* TiPtAl2 in Fm-3m: AM05 density of states within about 0.2 eV of the Fermi level 0.847 states/eV per atom, mean Fermi velocity 2.482 10⁵ m/s, spin polarisation near the Fermi level 46.06 %, largest spin moment on one atom 1.277 μB
* Ba2ScTaO6 in P4/mmm, on the lattice of Ba2AlTaO6: TPSS theoretical smallest direct gap 1.044 eV; vs lab value: unstrained Ba2ScTaO6 (Fm-3m): band gap = 4.66 eV (powder, diffuse reflectance)
* RbBiF6 in R-3: DFT (PBEsol) electron effective mass 1.13 electron masses
* Ba2TiTaO6 in P4/mmm: r2SCAN meta-GGA formation energy -3.36 eV per atom
* ordered Mg0.75Zn0.25O in Cmmm, -2% biaxial strain in the (001) plane: DFT (PBEsol) lowest optical phonon at the zone centre (negative if imaginary) 163.5 cm⁻¹
* Sn5Ge6Si3 in R3m, -1.5% biaxial strain in the (0001) plane: DFT (PBEsol) energy relative to the unstrained cell 5.499 meV/atom, mean in-plane stress, positive in tension -2.192 GPa
* SbVAs2F2 in P-6m2, -3% biaxial strain in the (0001) plane: PBE+D3(BJ) volume 15.8 Å³ per atom
* HfSiO4 in F-43m: DFT (PBEsol) mean electronic relative permittivity 2.243; vs lab value: HfSiO4 (phase not stated): electronic permittivity = 3.8